First-principles data

Within MACE-MPA-0 (machine-learned potential), orthorhombic lutetium hafnium niobium oxide LuHf2NbO8 (#35) is found to have a bulk modulus B0 of 189 GPa. Within optB88-vdW, W3Se4Te2 (P3m1) is found to have a volume per atom of 23.3 Å³ per atom. Within PBE, tetragonal molybdenum tungsten oxide MoWO6 (#99) (+1.5% uniaxial strain parallel to [100]) is found to have an E(ε) − E(0) of 2.099 meV/atom and a stress along the uniaxial loading direction (positive for tension) of 3.088 GPa. tetragonal barium zirconium titanium oxide Ba2ZrTiO6 (#123) (+2% uniaxial strain parallel to [110]) was studied in WC, where its volume per atom equals 13.9 Å³ per atom. Within revPBE, hexagonal tungsten nitride WN (#194) (remark: doubtful: it includes the strain energy of another functional's geometry) is found to have a total energy with respect to the WC structure type of -96.86 meV/atom. monoclinic TiZrHf2S2Se6 (#8) (+1.5% equibiaxial strain in (100), other strain components zero) was studied in r²SCAN+D3(BJ), where its calculated lowest direct bandgap equals 0.402 eV. cubic intermetallic LiGa3 (#221) was studied in LDA (remark: without LO-TO splitting), where its ω_max(Γ) equals 328 cm^-1. In experiments on unstrained Pb2P2O7 (P-1), the volume is 13.86 Å³/atom (diffraction). Pb2P2O7 (P21/c) (+3% biaxial strain in the (001) plane) was studied in MACE-MPA-0 (machine-learned potential), where its volume per atom equals 17.9 Å³ per atom. Within r²SCAN+rVV10, PbSe2O5 (P21/c) (-1.5% uniaxial strain along [010]) is found to have a hole effective mass (harmonic mean over directions) of 1.523 mₑ. tetragonal copper manganese phosphide CuMnP (#129) (+1.2% uniaxial strain parallel to [100]) was studied in WC, where its average DOS within approximately ±0.2 eV of the Fermi level equals 0.263 states/eV per atom and its largest single-site spin moment (m_max) equals 3.072 μ_B. In the lab, MnWO4 (P2/c) shows a = 4.83, b = 5.76, c = 4.994 Å (X-ray diffraction, on the paper's own axes). In the lab, MnWO4 (huebnerite, P2/c) shows a density of 7.228 g/cm³ (X-ray density). Within PBEsol, monoclinic manganese tungsten oxide MnWO4 (#13) (spin-restricted) is found to have a unit cell dimension a of 4.508 Å, a lattice constant b of 5.482 Å, a cell length c of 4.743 Å, a crystallographic density Dx of 8.578 g/cc and an average distance from each atom to its closest neighbor of 1.903 Å. Within r2SCAN, rhombohedral indium aluminum nitride In2AlN3 (#146) is found to have a calculated band gap of 1.01 eV. rutile NbO2 was studied in AM05 (remark: doubtful: it includes the strain energy of another functional's geometry), where its ΔE relative to C2/m equals 1.79 meV/atom. orthorhombic niobium molybdenum sulfide NbMo3S8 (#44) (-0.8% uniaxial strain parallel to [100]) was studied in GFN1-xTB (tight binding), where its average DOS within approximately ±0.4 eV of the Fermi level equals 0.310 states/eV per atom, its E(ε) − E(0) equals 0.368 meV/atom and its stress along the uniaxial loading direction (positive for tension) equals -1.078 GPa. As measured, unstrained Si (4-layer polytype, P63/mmc) has a highest zone-centre phonon of 516 cm⁻¹ (powder, Raman at room temperature). Within SCC-DFTB (tight binding), hexagonal diamond Si (+1.2% (0001) biaxial strain) (remark: without LO-TO splitting) is found to have an ω_max(Γ) of 503 cm^-1. Cu6SnGe (Pmm2) was studied in PBEsol, where its average DOS within approximately ±0.2 eV of the Fermi level equals 0.257 states/eV per atom. TaNbC (P3m1) was studied in PET-OMAD-S (machine-learned potential), where its bulk modulus B0 equals 210 GPa. trigonal CdGe2I6 (#164) was studied in LDA, where its volume per atom equals 33.9 Å³ per atom. In the lab, BiAsO4 (phase not stated) shows a formation enthalpy of -795.21 kJ/mol, or -1.3736 eV/atom (298.15 K). Within TPSS, tetragonal BiAsO4 (#82) is found to have an E_f of -1.19 eV per atom. Within PW91, tetragonal lanthanum rhodium arsenide LaRh2As2 (#129) (+1.5% (001) biaxial strain) is found to have an average DOS within approximately ±0.2 eV of the Fermi level of 0.759 states/eV per atom. monoclinic GaAlIn2N3As (#8) was studied in r2SCAN, where its E_f equals -0.32 eV per atom. Within SCAN, WP (P63mc) is found to have an average DOS within approximately ±0.2 eV of the Fermi level of 0.609 states/eV per atom and an average electron speed at the Fermi level of 4.694 10⁵ m/s. Within PBE, hexagonal cobalt platinum nickel phosphide Co2PtNiP2 (#189) is found to have an E_f of -0.34 eV per atom. monoclinic AlB3N4 (#12) was studied in r²SCAN+D3(BJ), where its E_f equals -1.06 eV per atom. Within HSEsol, trigonal lanthanum yttrium lutetium oxide La2Y2Lu2O9 (#156) (-1.2% uniaxial strain parallel to [0001]) is found to have a calculated lowest direct bandgap of 5.254 eV. Within PET-OMAD-S (machine-learned potential), an ultrathin sheet of tantalum telluride TaTe2 is found to have a lowest zone-centre optic mode frequency (negative when imaginary) of 110.9 cm^-1. Within PET-OMat-S (machine-learned potential), an ultrathin sheet of GeBi2Se2Te2 is found to have a lowest zone-centre optic mode frequency (negative when imaginary) of 21.86 cm^-1. Within SCAN, CoPdNi2Si8 (Cm) (+1.6% biaxial strain in the (010) plane) is found to have an average DOS within approximately ±0.4 eV of the Fermi level of 0.214 states/eV per atom. Within revTPSS, trigonal InBNSb (#156) is found to have an average DOS within approximately ±0.2 eV of the Fermi level of 0.299 states/eV per atom. cubic BiZrBaNaO6 (#216) was studied in optB88-vdW, where its calculated band gap equals 0.66 eV. tetragonal intermetallic Zr2Ni (#140) was studied in PBEsol, where its average DOS within approximately ±0.2 eV of the Fermi level equals 1.015 states/eV per atom, its isotropically averaged Drude plasma energy equals 3.459 eV, its intraband plasma frequency ωp (E ∥ ab) equals 3.573 eV, its (ρλ)_avg over directions equals 11.62 10⁻¹⁶ Ω m², its ρλ perpendicular to the c-axis equals 11.19 10⁻¹⁶ Ω m² and its ρ0λ along c equals 12.59 10⁻¹⁶ Ω m². orthorhombic platinum nickel silicide PtNiSi2 (#31) (+1% uniaxial strain parallel to [010]) was studied in PBEsol, where its unit cell dimension a equals 3.456 Å, its lattice constant b equals 5.413 Å, its cell length c equals 5.768 Å, its crystallographic density Dx equals 9.540 g/cc, its average distance from each atom to its closest neighbor equals 2.346 Å and its shortest center-to-vertex distance in the Pt coordination polyhedron equals 2.347 Å.